DFT results

Q: What does PET-OMat-S (machine-learned potential) give for Cd4Mn2S3Se3 in P3m1?
A: The volume is 26.6 Å^3/atom.

Q: What does vdW-DF give for BVO₄ in #82 (+0.8% uniaxial strain along [110])?
A: The volume is 14.3 Å^3/atom.

Q: What does PBE give for cesium strontium bromide (CsSrBr₃) in #62 (+3% biaxial strain in the (001) plane)?
A: The volume is 43.3 Å^3/atom.

Task: estimate the MACE-MPA-0 (machine-learned potential) result for hafnium silicate (HfSiO₄) in #69 (+1.2% biaxial strain in the (100) plane).
Answer: volume 24.2 Å^3/atom
In experiments on unstrained HfSiO4 (I41/amd), the volume is 10.73 Å³/atom (diffraction).

Q: What does PBE+D3(BJ) give for rutile germania in #136 (started as Pnnm)?
A: The volume is 9.6 Å^3/atom.
As measured, it has a volume of 9.20 Å³/atom (diffraction).

Task: estimate the PET-OMat-S (machine-learned potential) result for FeCoPtNi in #47 (+1.6% biaxial strain in the (010) plane).
Answer: volume 12.5 Å^3/atom

Q: What does MACE-MPA-0 (machine-learned potential) give for Na₂LaNdO₄ in #119?
A: The volume is 16.2 Å^3/atom.

Q: What does PBE give for CsKHfF6 in P3m1 (-1.2% biaxial strain in the (0001) plane)?
A: The volume is 18.6 Å^3/atom.

Q: What does PBE give for TaCr2V2N5 in R3m (at 4 GPa) (remark: doubtful)?
A: The volume is 9.2 Å^3/atom.

Q: What does r²SCAN give for AuAg₄In₃ in #187?
A: The volume is 20.3 Å^3/atom.

Q: What does PBE give for L10 NiFe?
A: The volume is 11.5 Å^3/atom.
In the lab, it shows a volume of 11.49 Å³/atom (diffraction).

Task: estimate the PBE+D3(BJ) result for alpha-copper(I) tetrachloroaluminate.
Answer: volume 23.7 Å^3/atom
When CuAlCl4 (Pna21) is measured, the volume is 25.06 Å³/atom (293 K, diffraction).

Task: estimate the r²SCAN result for NiCuMg in #156.
Answer: volume 13.2 Å^3/atom

Q: What does LDA give for InAlAs₂ in #123?
A: The volume is 20.5 Å^3/atom.

Q: What does PET-OMat-S (machine-learned potential) give for Ga₃PAs₂ in #8 (Cm order)?
A: The volume is 22.8 Å^3/atom.

Task: estimate the PBE result for BaPbSn₂S₄ in #12.
Answer: volume 28.0 Å^3/atom

Q: What does PBE give for Mn₂AuGe in #123?
A: The volume is 15.7 Å^3/atom.

Task: estimate the PBEsol result for cubic STO in #221 (+0.5% uniaxial strain along [111]).
Answer: volume 11.9 Å^3/atom
Experiment gives unstrained SrTiO3 (Pm-3m) a volume of 11.91 Å³/atom (diffraction).

Q: What does r²SCAN give for LuOs₃B₂ in #191?
A: The volume is 13.1 Å^3/atom.
Experiment gives it a volume of 13.16 Å³/atom (diffraction).

Q: What does PBE give for PdCo₂NiO₄ in #10 (-1.5% biaxial strain in the (100) plane)?
A: The volume is 10.0 Å^3/atom.

Task: estimate the PBE result for Mg₂LaTaO₆ in #12.
Answer: volume 13.8 Å^3/atom

Q: What does MACE-MPA-0 (machine-learned potential) give for MgZnO2 in Ima2 (+1.5% uniaxial strain along [010])?
A: The volume is 12.3 Å^3/atom.

Task: estimate the PBE result for SnGe₂SiO₈ in #5.
Answer: volume 16.4 Å^3/atom

Q: What does r2SCAN+rVV10 give for Sn₄S₄Se₃Te in #6?
A: The volume is 25.6 Å^3/atom.